cubic InPd2Ce [Fm-3m, cubic]
functional: GGA-PBEsol
⟨vF⟩: 1.999 10⁵ m/s
spin polarization P close to the Fermi level: 33.02 %
maximum site-projected spin moment: 0.273 μ_B
expt.: InPd2Ce (P63/mmc): ordered moment 0.11 μB (for Ce, In NMR and NQR in the antiferromagnetic state)

cubic InRu2Ta [Fm-3m, cubic]
functional: DFT-LDA
⟨vF⟩: 2.924 10⁵ m/s

tetragonal Ru2MoTi [P4/mmm, tetragonal], +0.8% biaxial strain in the (100) plane
functional: GGA-PBEsol
⟨vF⟩: 4.325 10⁵ m/s
energy relative to the unstrained structure: 2.460 meV/atom
average of the two in-plane principal stresses (tension taken as positive): 3.693 GPa

tetragonal CuAg [P4/mmm, tetragonal]
functional: r2SCAN meta-GGA
remark: doubtful
⟨vF⟩: 12.45 10⁵ m/s

AgInSeTe [R3m]
functional: LAK
remark: doubtful
⟨vF⟩: 3.193 10⁵ m/s

tetragonal PdZrSc2 [P4/mmm, tetragonal], -0.5% biaxial strain in the (001) plane
functional: LAK
⟨vF⟩: 3.061 10⁵ m/s